DFT results

## CInNb2 (space group R3m, rhombohedral)
BEEF-vdW results
volume: 16.0 Å³ per atom

## GaRh2Zn (space group P4/mmm, tetragonal)
HSE12s results
volume: 13.3 Å³ per atom

## Au2Cu2Mo (space group P-3m1, trigonal)
r2SCAN meta-GGA results
volume: 15.1 Å³ per atom

## CdHg2MgTe4 (space group I-4, tetragonal)
SG4 results
volume: 34.1 Å³ per atom

## RuPt2 (space group Immm)
DFT (PBEsol) results
volume: 14.4 Å³ per atom

## KNa2As (space group Pmmn)
DFT-LDA results
volume: 27.4 Å³ per atom

## Ti4W5 (space group P-3m1, trigonal)
PET-OMat-S (machine-learned potential) results
volume: 16.2 Å³ per atom

## Mg2Si (space group Fm-3m), -1.2% uniaxial strain along [001]
DFT (PBEsol) results
volume: 20.9 Å³ per atom
experimental value: unstrained Mg2Si (Fm-3m): volume 21.34 Å³/atom (diffraction)

## AgAl2CuSe4 (space group I-4, tetragonal)
PET-OMAD-S (machine-learned potential) results
volume: 22.6 Å³ per atom

## Al2AsIn3Sb4 (space group R3m, rhombohedral), at 2 GPa
AM05 results
volume: 30.2 Å³ per atom

## N2O2Pt (space group R-3m, rhombohedral), at 1 GPa
rVV10 results
remark: doubtful: it relaxed to a cell whose proportions differ from the given one's by over 8%
volume: 13.3 Å³ per atom

## Pb2S3SeZn2 (space group R-3m, rhombohedral)
DFT-LDA results
volume: 20.2 Å³ per atom

## CsH6LuRu (space group F-43m, cubic)
r²SCAN+D3(BJ)-ATM results
volume: 12.3 Å³ per atom

## Ni2SnZr2 (space group Cmmm, orthorhombic), +1.5% biaxial strain in the (010) plane
r2SCAN meta-GGA results
volume: 17.9 Å³ per atom
experimental value: unstrained Ni2SnZr2 (P4/mbm): volume 17.05 Å³/atom (diffraction)

## Al3Au2Sr (space group P6/mmm, hexagonal)
optB88-vdW results
volume: 20.4 Å³ per atom

## ScInZnSe3 (space group Cmcm)
DFT (PBEsol) results
volume: 23.4 Å³ per atom